NaYTl2Cl6(11-20) surface in #148, 7.5 Å film / HSE06 / calculated band gap: 5.07 eV
epsilon-tantalum(III) nitride in #189, substitutional La impurity at the Ta site (6-fold site), 1 in 18 / r2SCAN / density of states within about 0.4 eV of the Fermi level: 0.132 states/eV per atom
HfFePtAl(110) surface in #216, 4.4 Å film / PBEsol / net moment: 0.18 μB/atom
SrPuO4 in #166 / r2SCAN+SOC (remark: doubtful) / density of states within about 0.4 eV of the Fermi level: 0.391 states/eV per atom
Sc4BiTe3 in #65 / SevenNet-l3i5 (machine-learned potential) / volume: 25.8 Å³/atom
BaSr2Mn2Si4O14 in #5, neutral missing Si atom (site 2 of 2), 46-atom cell, from the pure elements / PBEsol / defect formation energy: 9.05 eV
SrAg2SeTe in #156, neutral Te antisite on the Se site, 30-atom cell / r2SCAN / mean outward shift of the defect site's first shell of neighbours: 0.120 Å / largest shift of a host atom: 0.287 Å
CsGdS2 in #166, neutral missing Cs atom, 28-atom cell, from the pure elements / r2SCAN / defect formation energy: 3.37 eV
Au4Al3 in #139 / PBEsol / volume: 16.2 Å³/atom
YNbSi(100) surface in #129, 9.9 Å film / MACE-MPA-0 (machine-learned potential) / surface energy: 1.59 J/m2
Pd4NiAlP in #123, neutral Ni self-interstitial, 28-atom cell, from the pure elements / PBEsol / defect formation energy: 1.62 eV
Ga7N2P3As2 in #1, neutral N self-interstitial, 28-atom cell / r2SCAN+D3(BJ) / calculated gap between filled and empty levels: 0.140 eV
CaMg2AsSb in #156, neutral Mg self-interstitial, 45-atom cell, from the pure elements / HSE06 (remark: doubtful: it includes the strain energy of another functional's geometry) / defect formation energy: 2.07 eV
Ba5Ta4O15 in P-3m1 / HSE06 / calculated widest gap near the Fermi level: 4.587 eV / calculated gap between filled and empty levels: 4.587 eV; vs lab value: band gap 3.98 eV (powder, UV-vis diffuse reflectance)
Rb2TcBr2I4(001) surface in #12, 12.6 Å film / TASK (remark: doubtful: a label or description may not fit the structure that was computed) / work function: 5.22 eV
MgCd4Zn3S8 in P3m1 / HSE06 (remark: doubtful: it includes the strain energy of another functional's geometry) / energy of formation: -0.89 eV/atom